Calculated properties

Calculations on ZrTiBr3Cl3 [P31m] with vdW-DF-C09 yield a calculated band gap Eg of 0.00 eV.
With PBE, we obtain for Ba2TiSnO6 [P4/mmm, No. 123] (ε_biax = -2.25% in the (110) plane) a calculated band gap Eg of 1.93 eV.
With GW (G0W0 from PBE), we obtain for AlBNAs [P3m1] a calculated band gap Eg of 1.28 eV.
With GW (G0W0 from PBE), we obtain for rhombohedral GeSe (remark: doubtful: the step to a band edge, which was taken from another method's bands, may not hold here) a calculated band gap Eg of 0.16 eV. Experimentally, GeSe (orthorhombic, Pnma) has a band gap of 1.1 eV (indirect).
Calculations on YAlO3 [R-3, No. 148] (at 8 GPa) with PBEsol yield a calculated band gap Eg of 4.77 eV.
With HSE06@PBE, we obtain for a sheet of Bi3SbTe6 a calculated band gap Eg of 1.25 eV.
Calculations on ScBN2 [R3m, No. 160] with PBEsol yield a calculated band gap Eg of 2.46 eV.
Calculations on CdGa2O4 [Cc] (on the lattice of PbGa2O4) with mBJ yield a calculated band gap Eg of 3.81 eV. Measurements on unstrained CdGa2O4 (Fd-3m) find a band gap of 3.5 eV (powder, diffuse reflectance).
With HSE06, we obtain for wurtzite SiGe [P63mc, No. 186] (-3% axial strain in the [11-20] direction) a calculated band gap Eg of 0.69 eV. Experimentally, Si0.5Ge0.5 (alloy, amorphous) has an optical gap of 1.45 eV (film, hydrogenated a-Si,Ge:H, about 50 at.% Ge, glow discharge, Tauc plot).
Calculations on HfTiO4 [P21212, No. 18] ([100], [010] shear strain component = +4.5%) with r2SCAN yield a calculated band gap Eg of 3.12 eV. As measured, HfTiO4 (orthorhombic, Pbcn) has an optical gap of 3.42 eV (film, annealed, indirect allowed transition, XPS Hf:Ti 0.38:0.62, optical absorption).
With rev-vdW-DF2, we obtain for WMo3O12 [Pm, No. 6] a calculated band gap Eg of 1.34 eV.
Calculations on TeSe5 [C2, No. 5] (+2.4% (001) biaxial strain, out-of-plane dimension fixed) with HSE06@PBE yield a calculated band gap Eg of 0.79 eV.
With HSE06@PBE, we obtain for Al3GaP4 [Cm] a calculated band gap Eg of 2.38 eV.
Calculations on SnCl2 [C2/m] (on the lattice of VCl2) with r2SCAN0 yield a calculated band gap Eg of 1.83 eV. In the lab, unstrained SnCl2 (Pnma) shows a band gap of 3.9 eV (300 K, diffuse reflectance).
With SCAN, we obtain for In3GaTe4 [Pm] a calculated band gap Eg of 0.44 eV.
With AM05, we obtain for La2BiAlO6 [P-6m2] a calculated band gap Eg of 2.41 eV.
With optB88-vdW, we obtain for zinc-blende GaAs [F-43m] (-1.5% biaxial strain in the (001) plane) (remark: doubtful: the gap is so narrow that the bands may be crossed or inverted) a calculated band gap Eg of 0.10 eV. Experiment gives unstrained GaAs (F-43m) a band gap of 1.42 eV (300 K).
Calculations on inverse perovskite Ba3PbO [Pm-3m, No. 221] with PBE yield a calculated band gap Eg of 0.00 eV.
With PBE, we obtain for CaMgH4 [P21/m] (-1.5% biaxial strain in the (010) plane) a calculated band gap Eg of 2.26 eV.
Calculations on TaSi2C3 [Imm2, No. 44] (ε_biax = +3% in the (001) plane) with r2SCAN yield a calculated band gap Eg of 0.00 eV.
Calculations on AlGaN2 [P3m1, No. 156] with HSE06@PBE yield a calculated band gap Eg of 3.88 eV.
Calculations on NaNO2 [Imm2, No. 44] with HSE06@PBE yield a calculated band gap Eg of 4.42 eV. In experiments on it, the optical gap is 3.22 eV (77 K, optical absorption onset).
Calculations on RbCOF3 [P21/c, No. 14] with HSE06 yield a calculated band gap Eg of 8.21 eV.
Calculations on LiBiI4 [C2/m, No. 12] with HSE06@PBE yield a calculated band gap Eg of 2.70 eV.